WS3 (space group P6/mmm)
functional: optB88-vdW
volume: 27.9 Å³ per atom

orthorhombic palladium monogermanide, +1% uniaxial strain parallel to [100]
functional: PBE
lattice constant a: 5.893 Å
lattice constant b: 3.551 Å
lattice constant c: 6.335 Å
density: 8.971 g/cm³
mean distance to the nearest neighbour: 2.523 Å
shortest distance from Ge to its first shell of neighbours: 2.523 Å
experimental value: PdGe (Pnma): a = 5.8, b = 3.5 Å (powder, X-ray diffraction, on the paper's own axes)

Al4P2AsSb (space group Pmm2)
functional: PBE+D3
remark: without LO-TO splitting
highest zone-center phonon: 400 cm⁻¹

ZrTaC2 (space group #166), -1% uniaxial strain parallel to [0001]
functional: PBEsol
mean transverse strain: 0.251 %

Pb3ICl5, nanosheet
functional: HSE06@PBE
calculated band gap: 3.75 eV

Ga2AlP2As (space group P3m1)
functional: GFN1-xTB (tight binding)
elastic constant C44: 30.82 GPa

MgZn5O6 (space group #157), +2% (10-10) biaxial strain, out-of-plane dimension fixed
functional: PBE
mean distance to the nearest neighbour: 2.021 Å
shortest distance from O to its first shell of neighbours: 2.013 Å
longest distance from O to its first shell of neighbours: 2.043 Å

Sc3InAlN5 (space group #107), +2% biaxial strain parallel to (110)
functional: PET-MAD-S 1.6+D3(BJ) (machine-learned potential)
volume: 11.3 Å³ per atom